1. V$_5$B$_{12}$ (R-3m, no. 166): r2SCAN meta-GGA crystallographic density D$_x$ 4.67 g/cm^3, energy relative to competing phases -4 meV/atom, cohesive energy 6.43 eV atom⁻¹, DOS at E$_F$ 0.17 per eV per atom
2. Na2V3O8 (P4bm): r²SCAN+U mean atomic volume 14.6 Å³/atom
3. LaGeSbO$_6$ (P312, no. 149): an estimate of Ce³⁺'s light (r²SCAN+U ΔSCF and a learned potential's force constants) estimated ΔE$_{Stokes}$(Ce³⁺) 0.22 eV, estimated FWHM of each of the two Ce³⁺ emission bands at 300 K 205 meV
4. Mn$_2$CaO$_4$ (Pnma, no. 62): r²SCAN+U largest atom-resolved magnetic moment 3.36 μB, μ_0M_s 0.00 T, magnetic energy difference ΔE = E$_{other}$ − E$_{FM}$ (lowest-energy other order) -37 meV per magnetic atom; vs measured: Mn2CaO4 (orthorhombic, Pbcm): ordered moment = 3.6 μB (for Mn, 4.2 K)
5. W$_8$Ca$_7$RaO$_{32}$ (C2, no. 5): r²SCANh net spin moment 0.00 μB per atom
6. TiAl$_2$LiNaSi$_3$O$_{12}$ (P2$_1$, no. 4): HSE06 hybrid DFT calculated smallest direct gap 5.70 eV
7. CuZn32Te32 (R3m): r2SCAN meta-GGA (remark: the magnetic order is undecided) largest atom-resolved magnetic moment 0.12 μB, μ_0M_s 0.01 T, unsigned degree of spin polarisation at E$_F$ 51 %
8. Ga$_4$Cd$_2$Cu$_5$Na(001) surface (P4/mbm, no. 127), slab: large: BEEF-vdW, on RPBE's structures (remark: relaxed again to a volume 9% larger than its try's) H adsorption energy (BEEF-vdW) 0.13 eV
9. BeLi$_2$GeTe$_4$ (I-4, no. 82): r²SCAN+rVV10 net spin moment 0.00 μB per atom
10. Nb15VAl7SiC8 (P3m1): r2SCAN meta-GGA frequency of the softest optical mode at the Brillouin-zone center 87 1/cm, ω$_{max}$(Γ) without LO-TO splitting 651 1/cm
11. BiPdTa$_6$ (Cmcm, no. 63): DFT (PBEsol) shear modulus G 40 GPa, elastic modulus 110 GPa
12. AlGaTe$_2$ (Cm, no. 8): HSE06 hybrid DFT calculated smallest direct gap 2.10 eV, calculated band-gap energy (incl. SOC) 1.95 eV
13. beta-platinic oxide (Pnnm, no. 58): r2SCAN meta-GGA crystallographic density D$_x$ 11.73 g/cm^3, energy relative to competing phases -171 meV/atom, cohesive energy 4.41 eV atom⁻¹; vs measured: PtO2 (P-3m1): density = 10.2 g/cm³
14. Pa$_2$Ba$_2$O$_7$(111) surface (Fd-3m, no. 227): r²SCAN+rVV10 (remark: may be polar) E$_{surf}$ 1.20 J/m^2
15. CsPt3In5Ga (R-3m): r²SCAN+rVV10 crystallographic density D$_x$ 8.72 g/cm^3, cohesive energy 4.06 eV atom⁻¹, DOS at E$_F$ 0.461 per eV per atom
16. BeSiAsP (Cc, no. 9): G0W0 with spin-orbit coupling calculated energy band gap 1.93 eV